Computed values

crystal  space group  system  functional  remark  total (electronic + ionic) dielectric constant  experiment
ordered Sc0.5Ga0.5N  R-3m  -  DFT-PBEsol  -  45  -
CdZnS2  P63mc  +2% biaxial strain in the (10-10) plane, other dimensions held  DFT-PBEsol  doubtful  10  -
Al5ScN6  C2/m  -  DFT-PBEsol  -  24  -
Li5SbO5  C2/m  -  DFT-PBEsol  -  11  -
ordered Ga0.5Al0.5As  P3m1  on the lattice of GaAlP2  DFT-PBEsol  doubtful  12  -
cubic aluminium nitride  F-43m  -  DFT-PBEsol  -  9  AlN (F-43m): static permittivity = 8.07 (film, from the ellipsometric dielectric function)
CdSe (cadmium(II) selenide)  P63mc  on the lattice of CdS  DFT-PBEsol  doubtful  9  unstrained CdSe (P63mc): static permittivity = 9.7 (low frequency)
A-type lutetium sesquioxide  -  on the lattice of Y2O3  DFT-PBEsol  -  32  unstrained Lu2O3 (Ia-3): static permittivity = 12.9 (293 K, at 0.5 to 1.5 MHz)